VW3 [Immm] by DFT (PBEsol) (remark: without LO-TO splitting) → highest zone-center phonon 299 cm⁻¹
beta-NOTa [P21/c], +2% biaxial strain parallel to (001) by DFT (PBEsol) (remark: without LO-TO splitting) → highest zone-center phonon 796 cm⁻¹; vs experiment: unstrained NOTa (P21/c): highest zone-centre phonon = 835 cm⁻¹ (powder, Raman at ambient conditions)
InPt5 [P-62m], biaxially strained by +1.6% in the (0001) plane, cell otherwise fixed by PET-OMat-S (machine-learned potential) (remark: without LO-TO splitting) → highest zone-center phonon 164 cm⁻¹
CdP4SSc4 [R3m] by PET-OMAD-S (machine-learned potential) (remark: without LO-TO splitting) → highest zone-center phonon 385 cm⁻¹